DFT results

Within HSEsol, Au$_2$LaGe$_2$ (I4/mmm) is found to have a calculated band gap of 0.00 eV.
Within r2SCAN meta-GGA, FeRh2In (R-3m) (-1% biaxial strain in the (0001) plane) (remark: not the ground state) is found to have a net magnetic moment of 0.00 μB per atom.
RbLuTe2 (P63/mmc) was studied in PET-MAD-S 1.6 (machine-learned potential) (remark: without LO-TO splitting), where its highest zone-center phonon frequency equals 150 cm⁻¹.
Measurements on Al0.5In0.5N (alloy, wurtzite, P63mc) find an optical gap of 2.56 eV (film, sputtered on sapphire, degenerate n-type 10^20-10^21 cm-3, Burstein-Moss shifted). AlInN$_2$ (R$\bar{3}$m) was studied in HSE06 hybrid DFT, where its calculated band gap equals 3.11 eV.
MoZrSe$_3$Te (P3m1) (ε$_{biax}$ = +1% in the (0001) plane) was studied in DFT-LDA, where its volume equals 22.9 Å³ per atom.
PdY$_3$Ba (Pm$\bar{3}$m) was studied in DFT-LDA, where its Poisson's ratio (Hill average) equals 0.315, its longitudinal speed of sound in a polycrystal equals 3.836 km/s, its transverse speed of sound in a polycrystal equals 1.995 km/s and its elastic Debye temperature equals 207.9 K.
CuBO$_2$ (C2/m) was studied in HSE06 hybrid DFT, where its calculated band gap equals 3.65 eV.
HfSnSi$_2$O$_8$ (Cmmm) was studied in DFT (PBEsol), where its volume equals 10.0 Å³ per atom.
Zn$_4$AuPd$_3$ (P4/mmm) was studied in r2SCAN+SOC, where its volume equals 14.3 Å³ per atom.
InAuNiPd (Pmmm) (ε$_{biax}$ = -2% in the (001) plane) was studied in r2SCAN meta-GGA (remark: doubtful), where its mean Fermi velocity equals 4.423 10⁵ m/s.
Within DFT (PBEsol), YBO$_2$Se (Cmc2$_1$) is found to have a static dielectric constant of 10.1.
As measured, unstrained Mg2V2O7 (P-1) has a volume of 12.13 Å³/atom (diffraction). Within r2SCAN meta-GGA, Mg2V2O7 (P-1) (-0.8% uniaxial strain along [100]) is found to have a volume of 12.0 Å³ per atom.
SnCs$_2$BrI$_3$ (Immm) was studied in DFT (PBEsol), where its mean electron effective mass equals 0.13 electron masses.
Cr3C (Immm) was studied in DFT (PBEsol), where its lowest optical phonon at the zone centre (negative if imaginary) equals 202.1 cm⁻¹.
Tl3NbO4 (Imm2) was studied in DFT (PBEsol) (remark: without LO-TO splitting), where its highest zone-center phonon frequency equals 814 cm⁻¹.
Within DFT (PBEsol), TiSiC2 (P-4m2) is found to have a shear modulus (Hill average) of 72.77 GPa, a Young's modulus (Hill average) of 193.9 GPa, an elastic constant C11 of 367.7 GPa, an elastic constant C12 of 59.29 GPa and an elastic constant C13 of 143.8 GPa.
Within AM05, PdMoTa$_4$ (P4/mmm) is found to have a density of states within about 0.2 eV of the Fermi level of 0.892 states/eV per atom.
Within rMS-RPBEl, CdMg$_3$O$_4$ (Imm2) is found to have a mean electron effective mass of 0.31 electron masses.
ZrTiMoLi (F-43m) was studied in PET-MAD-S 1.6 (machine-learned potential), where its formation energy equals 0.06 eV per atom.
In experiments on CoSi2 (Fm-3m), a = 5.365 Å (fluorite, 298 K) and the density is 5 g/cm³ (cubic). Within r2SCAN meta-GGA, fluorite-type CoSi2 (Fm-3m) is found to have a lattice constant a of 5.315 Å, a density of 5.092 g/cm³, a mean distance to the nearest neighbour of 2.301 Å, a shortest distance from Si to its first shell of neighbours of 2.301 Å and a longest distance from Si to its first shell of neighbours of 2.301 Å.
SnAuPr (P6$_3$mc) (in the PrAuGe lattice) was studied in HSEsol, where its net magnetic moment equals 0.68 μB per atom.
Within GW (G0W0 from r2SCAN), Ag2CdGeTe2Se2 (C2) (-1.5% biaxial strain in the (100) plane) is found to have a calculated smallest direct gap of 0.647 eV.
TiHfSb (I4/mmm) (on the lattice of TiTaSb) was studied in rev-vdW-DF2, where its density of states within about 0.2 eV of the Fermi level equals 0.985 states/eV per atom.
Within r2SCAN meta-GGA, Li$_3$BrICl (Cc) (ε$_{biax}$ = +0.75% in the (100) plane) (remark: without LO-TO splitting) is found to have a highest zone-center phonon frequency of 361 cm⁻¹.
NaLiAu2F8 (C2/m) (+3.6% biaxial strain in the (001) plane) was studied in HSE06 hybrid DFT (remark: without LO-TO splitting), where its highest zone-center phonon frequency equals 610 cm⁻¹.
Experiment gives Au2K (P63/mmc) a volume of 22.34 Å³/atom (diffraction). Within HSE06 hybrid DFT, Au$_2$K (Imma) is found to have a volume of 26.1 Å³ per atom.
Within HISS+SOC, Sn$_4$Au$_2$Pd (R$\bar{3}$m) (uniaxially strained by +1% along [0001]) is found to have a calculated band gap of 0.00 eV.
Within DFT (PBEsol), GaCoRuHf (F$\bar{4}$3m) is found to have a formation energy of -0.58 eV per atom.
Within MACE-MPA-0 (machine-learned potential), Co4Ni6CuAg (I4/mmm) is found to have a bulk modulus of 189 GPa.
Within r2SCAN meta-GGA, Cu$_2$TiCa (P4/mmm) is found to have a density of 5.074 g/cm³, a mean distance to the nearest neighbour of 2.735 Å, a lattice constant a of 3.215 Å, a lattice constant c of 6.808 Å and a mean distance from the Cu site to its 5 nearest neighbours of 2.620 Å.
MoSi2-type AlAu$_2$ (ε$_{biax}$ = -1% in the (001) plane) was studied in DFT (PBEsol) (remark: without LO-TO splitting), where its highest zone-center phonon frequency equals 210 cm⁻¹.
Within MACE-MPA-0 (machine-learned potential), Pt$_4$Ru$_3$Fe (I4/mmm) (remark: not the ground state) is found to have a shear modulus (Hill average) of 138.1 GPa, a Young's modulus (Hill average) of 355.9 GPa, a highest zone-centre vibration of the computed cell of 203.6 cm⁻¹, an energy of mixing from FePt and RuPt in the P4/mmm structure of 9.578 meV/atom, a Poisson's ratio (Hill average) of 0.289 and a longitudinal speed of sound in a polycrystal of 5.349 km/s.